DFT results

formula & symmetry & case & method & bulk modulus B [GPa] & lab value \\
\hline
V2C (divanadium carbide) & Pnma, No. 62 & - & DFT-r2SCAN & 245 & - \\
Hg2GeTe4 & I-4, No. 82 & - & r²SCAN+rVV10 & 33 & - \\
Ni6SiO8 & Fm-3m, No. 225 & - & r²SCAN+U & 195 & - \\
Ti6PdAg2 & I4/mmm & - & DFT-r2SCAN & 129 & - \\
Os2B3 & P63/mmc, No. 194 & - & DFT-PBE & 339 & bulk modulus = 402 GPa (295 K, energy-dispersive XRD in a Paris-Edinburgh cell to 5.4 GPa) \\
WOs2Be & Fm-3m, No. 225 & - & DFT-r2SCAN & 324 & - \\
NaClO3 & P213 & - & DFT-PBE & 23 & bulk modulus = 25.6 GPa (single crystal, 298 K, from single-crystal elastic constants) \\
Zr2Fe3Si4 & Cmce & - & DFT-r2SCAN & 149 & - \\
Mo3Ga3GeSi2 & C2, No. 5 & - & DFT-r2SCAN & 185 & - \\
Cs3PS3 & R3m, No. 160 & - & r²SCAN+rVV10 & 18 & - \\
LuPdAs & P-62m, No. 189 & - & DFT-r2SCAN & 119 & - \\
RbSnI3 & Pnma & - & DFT-r2SCAN & 15 & - \\
Nb2MoGe2 & P4/mbm & no spin & DFT-r2SCAN & 198 & - \\
AlSbO3 & R-3, No. 148 & - & r²SCAN+rVV10 & 49 & - \\
β-magnesium silver antimonide & - & - & DFT-r2SCAN & 62 & - \\
CsGeBr2F & Cm, No. 8 & - & DFT-r2SCAN & 10 & - \\
LaRh2Sn & Cmcm, No. 63 & - & DFT-PBE & 110 & - \\
VH2P3O10 & P21/c, No. 14 & - & r²SCAN+U & 33 & - \\
RbAl2AsO6 & P-31m & - & r²SCAN+rVV10 & 79 & - \\
half-Heusler TiPtSn & - & - & DFT-PBE & 137 & - \\
HfTaB4 & P6/mmm, No. 191 & - & DFT-r2SCAN & 286 & - \\
ScRhPdSb & F-43m, No. 216 & - & DFT-r2SCAN & 147 & - \\
TlGeTe2 & C2/c & - & r²SCAN+rVV10 & 29 & - \\
Gd2OsGe & Amm2 & - & DFT-r2SCAN & 91 & - \\
NaAuGa & P-62m, No. 189 & - & DFT-r2SCAN & 58 & - \\
LuTa2VB8 & P6/mmm, No. 191 & - & DFT-r2SCAN & 271 & - \\
BaMgSi & Pnma, No. 62 & - & r²SCAN+rVV10 & 37 & - \\
CdTlAs & Pnma, No. 62 & - & r²SCAN+rVV10 & 50 & - \\
AlSi7 & I-42m & - & DFT-PBE & 79 & - \\
ordered ZrTe0.5Se0.5 & R3m, No. 160 & - & DFT-r2SCAN & 105 & - \\
Sc2MgAu4Ga2 & Amm2, No. 38 & - & DFT-r2SCAN & 103 & - \\
Rb2Hg7 & P-3m1, No. 164 & - & DFT-r2SCAN & 17 & - \\